Computed values

formula	space group	system	method	remark	result	experiment
MgSnO2	P21/m	neutral vacancy on the oxygen sublattice (next to 3 Mg and 1 Sn), supercell size: 32 atoms, reference: pure elements	SevenNet-l3i5+D3(BJ) (machine-learned potential)	-	formation energy 4.58 eV	-
Mo3NbTaTi	Cmm2	-	PET-OMat-S (machine-learned potential)	-	ΔEf -0.07 eV/atom	-
In2NAs	P-4m2	germanium atom occupying an arsenic lattice site, substituted fraction x = 1/8	DFT-PBEsol	-	a-axis lattice constant 3.853 Å; lattice parameter c 5.683 Å; average distance from the impurity site to the 4 nearest atoms 2.594 Å; ΔV/V (per-atom volumes) 0.089 %	-
AgCu6	C2/m	-	DFT-PBEsol	-	ΔEf 0.05 eV/atom	-
TaPbSe2	P-6m2	As substituting for Pb, 11.1% As	DFT-PBE	-	density of states within about 0.4 eV of the Fermi energy 0.375 states/eV per atom	-
(010)-oriented FeB-type HfSi surface	-	5.6 Å slab	PET-OMAD-S (machine-learned potential)	-	surface energy 1.98 J/m2	-
(110)-oriented Mg2BaN2 surface	P2/m	5.4 Å slab	DFT-PBE	-	density of states within about 0.2 eV of the Fermi energy 0.118 states/eV per atom	-
ordered Si2.5Ge1.5C	I-4m2	-	DFT-PBE	-	density of states within about 0.2 eV of the Fermi energy 0.125 states/eV per atom	-
Mo3ReS8	Pmm2	neutral Mo interstitial, 24-atom cell	PBE+D3(BJ)	doubtful: the result may have an error that comes from the set-up or the analysis	maximum host-atom displacement 1.031 Å	-
VFe2Al	Fm-3m	-	DFT-PBEsol	-	a-axis lattice constant 5.638 Å	a = 5.763 Å (powder X-ray diffraction)
CdI2-type SnSe2	-	2D sheet, N = 3 layers	HSE06@PBE	-	CBM depth below vacuum 5.10 eV	SnSe2 (P-3m1): electron affinity 5.18 eV (n-type)
BiScSb2Te6	Cm	2D sheet, 1-layer slab	hybrid DFT (HSE06)	-	calculated energy band gap 1.31 eV	-
(0001)-oriented InScO3 surface	R-3	14.2 Å slab	RPBE	-	calculated energy band gap 3.27 eV	-
α-Ta	-	indium at a substitutional site, substituted fraction x = 1/32	DFT (r2SCAN)	doubtful: it includes the strain energy of another functional's geometry	energy of substitution 0.23 eV	-
NiCoO4	P2/m	-	DFT (LDA)	doubtful: it includes the strain energy of another functional's geometry	ΔEf -1.11 eV/atom	-
(10-10)-oriented MgS surface	P63mc	6.9 Å slab	PET-OMat-S (machine-learned potential)	-	surface energy 0.58 J/m2	-